Task: estimate the BEEF-vdW result for a Mg-on-Zn substitution (Mg_Zn) in Zn6TaTi2 (P6/mmm, hexagonal) (1/18 substitution) (remark: doubtful: it includes the strain energy of another functional's geometry).
Answer: energy of substitution 0.72 eV

Q: What does vdW-DF-C09 give for the Nb5Ta2(10-11) surface (R-3m, rhombohedral) (slab thickness = 7.9 Å)?
A: The work function Φ is 3.48 eV.

Q: What does PBEsol give for a P-on-B substitution (P_B) in NpB2C (R-3m, rhombohedral) (1/12 substitution)?
A: The energy of substitution is 0.95 eV.

Q: What does r2SCAN give for BiFr2F6 (P-3m1, trigonal) (remark: doubtful: the average over energy may be far from the value at the Fermi level itself, and can even change the other way)?
A: The mean density of states in a window of roughly ±0.2 eV centred on EF is 0.584 states/eV per atom.

Q: What does LDA give for the Pd3Co4(100) surface (Immm, orthorhombic) (slab thickness = 6.5 Å)?
A: The mean density of states in a window of roughly ±0.2 eV centred on EF is 0.974 states/eV per atom, the spin polarization near the Fermi level is -59.92 % and the maximum site-projected spin moment is 1.995 μB.

Q: What does HSE06 give for a neutral vacancy on the S sublattice (V_S) (site 3 of 3) in CdS (R3m, rhombohedral) (supercell of 24 atoms)?
A: The computed largest spacing between adjacent energy levels near the Fermi level is 2.219 eV and the computed ε(lowest unoccupied) − ε(highest occupied) is 2.219 eV.
As measured, undoped CdS (wurtzite, P63mc) has a band gap of 2.42 eV (at Γ).

Task: estimate the BEEF-vdW result for the neutral H self-interstitial (H_i) in NaFrH2 (P4/nmm, tetragonal) (supercell of 32 atoms) (remark: doubtful: differences from other cells or methods may come from unequal k-meshes, smearings or other settings).
Answer: maximum site-projected spin moment 0.265 μB

Task: estimate the PBEsol result for the (11-20) surface of Sc4PdZnGa2 (R-3m) (11.7 Å film).
Answer: specific surface energy 1.39 J/m2

Task: estimate the r2SCAN result for a film, in (100) orientation, of Al4CuRu (~12 Å thick, outermost Al replaced by Ni).
Answer: work function Φ 4.71 eV

Task: estimate the AM05 result for CdSiP2 chalcopyrite.
Answer: computed largest spacing between adjacent energy levels near the Fermi level 1.310 eV and computed ε(lowest unoccupied) − ε(highest occupied) 1.310 eV
In the lab, it shows a band gap of 2.2 eV.

Task: estimate the HSE03 result for the Ir6Ta7(10-11) surface (R-3m, rhombohedral) (slab thickness = 4.5 Å) (remark: doubtful: it includes the strain energy of another functional's geometry).
Answer: specific surface energy 3.01 J/m2

Q: What does MACE-MPA-0 (machine-learned potential) give for the Cu4ScP2(11-20) surface (R-3m, rhombohedral) (slab thickness = 5.9 Å)?
A: The specific surface energy is 0.97 J/m2.